First-principles data

CoAu5 (space group Cmmm), on the lattice of Ir5Co
functional: r2SCAN meta-GGA
density of states within about 0.2 eV of the Fermi level: 0.523 states/eV per atom
spin polarisation near the Fermi level: -55.63 %
largest spin moment on one atom: 1.828 μB

InMg2SrGe (space group I4mm)
functional: DFT (PBEsol)
density of states within about 0.2 eV of the Fermi level: 0.276 states/eV per atom

Hg3Mg2S4Se (space group Imm2)
functional: HSE06 hybrid DFT
calculated band gap: 1.52 eV

GaFe2C (space group P-6m2)
functional: r2SCAN meta-GGA
net moment: 0.00 μB per atom

Co3Ti2Y (space group P4/mmm)
functional: DFT (PBEsol)
density: 7.068 g/cm³
mean distance to the nearest neighbour: 2.550 Å
lattice constant a: 2.966 Å
lattice constant c: 9.653 Å
mean distance from the Ti site to its 8 nearest neighbours: 2.511 Å

C6H8O4 (space group P1), at 2 GPa
functional: HSE06+D3
calculated band gap: 4.50 eV

AlCd3Pt4 (space group I4/mmm)
functional: vdW-DF-cx
energy of formation: -0.48 eV per atom

BeCdSeTe (space group R3m)
functional: PET-OMat-S+D3(BJ) (machine-learned potential)
volume: 25.0 Å³ per atom

CoPt5Zn4 (space group P4/mmm)
functional: rVV10
volume: 14.7 Å³ per atom

CsZnP (space group P-6m2)
functional: PET-MAD-S 1.6 (machine-learned potential)
remark: without LO-TO splitting
top optical phonon: 304 cm⁻¹

CdPb4S3Se2 (space group I4/mmm), +2.4% uniaxial strain along [001]
functional: evGW0@r2SCAN
calculated smallest direct gap: 1.179 eV

BAl4N2P3 (space group I-4m2)
functional: MACE-MPA-0 (machine-learned potential)
energy of formation: -0.69 eV per atom

NiNbSi (space group Pnma)
functional: r2SCAN meta-GGA
density of states within about 0.4 eV of the Fermi level: 0.587 states/eV per atom

HgBiSb (space group C2/m)
functional: r2SCAN meta-GGA
remark: doubtful: this method may have relaxed the cell to another structure than the given one
density of states within about 0.2 eV of the Fermi level: 0.249 states/eV per atom

Co6AgCu (space group C2/m)
functional: DFT (PBEsol)
lowest optical phonon at the zone centre (negative if imaginary): 115.7 cm⁻¹

ZrHfGe2O8 (space group Pm)
functional: DFT (PBEsol)
hole mass (harmonic mean over directions): 2.189 m_e

silver aluminium diselenide (AgAlSe2) (space group Ibam)
functional: MACE-MPA-0 (machine-learned potential)
remark: doubtful: it relaxed to a cell whose proportions differ from the given one's by over 8%
energy of formation: -0.60 eV per atom

Zn3Pd2Y (space group P6/mmm)
functional: PET-OMAD-S (machine-learned potential)
volume: 16.5 Å³ per atom

C15 NbCr2 (space group Fd-3m), +1% uniaxial strain along [110]
functional: r2SCAN meta-GGA
calculated band gap: 0.00 eV

NbRh3 (space group P63/mmc)
functional: HSE06 hybrid DFT
density of states within about 0.2 eV of the Fermi level: 0.477 states/eV per atom
shear modulus (Hill average): 149.1 GPa
Young's modulus (Hill average): 381.5 GPa
elastic constant C11: 492.6 GPa
elastic constant C12: 179.6 GPa
elastic constant C13: 173.8 GPa

tungsten monocarbide (WC) (space group P4/nmm)
functional: r2SCAN meta-GGA
reflectance at 589 nm: 67.28 %
refractive index at 589 nm: 2.050
refractive index at 193 nm: 2.327

UPb (space group Pm-3m)
functional: DFT (PBEsol)
volume: 26.4 Å³ per atom
measured: UPb (I41/amd): volume = 27.57 Å³/atom (diffraction)

spinel magnesium cobaltite
functional: DFT (PBEsol)
bulk modulus: 213 GPa

TaZrK2O6 (space group Fm-3m)
functional: HSE06 hybrid DFT
calculated band gap: 0.00 eV

HfTiZr2Ta4Ge4 (space group P4mm), -1% uniaxial strain along [100]
functional: DFT (PBEsol)
density of states within about 0.4 eV of the Fermi level: 0.527 states/eV per atom
energy relative to the unstrained cell: 0.431 meV/atom
uniaxial stress, positive in tension: -0.602 GPa

thoreaulite (SnTa2O6), at 5 GPa
functional: WC
calculated smallest direct gap: 2.126 eV

CoUAs2 (space group P4/nmm)
functional: LDA+SOC
remark: doubtful
net moment: 0.03 μB per atom
measured: saturation moment per atom = 0.45 μB

BaRu2SiP (space group I4mm)
functional: rSCAN
remark: doubtful: it includes the strain energy of another functional's geometry
energy of formation: -0.86 eV per atom

C10H12As2O4 (space group P-1)
functional: rVV10
mean electron mass: 1.96 electron masses

Zr2VAl3 (space group R-3m), spins alternating (0001) planes
functional: r2SCAN-L
net moment: 0.00 μB per atom

TlKO (space group C2/m), -0.8% uniaxial strain along [100]
functional: vdW-DF
volume: 25.6 Å³ per atom
measured: unstrained TlKO (C2/m): volume = 23.41 Å³/atom (diffraction)

AgHfNbC (space group P2/m)
functional: DFT (PBEsol)
remark: without LO-TO splitting
top optical phonon: 661 cm⁻¹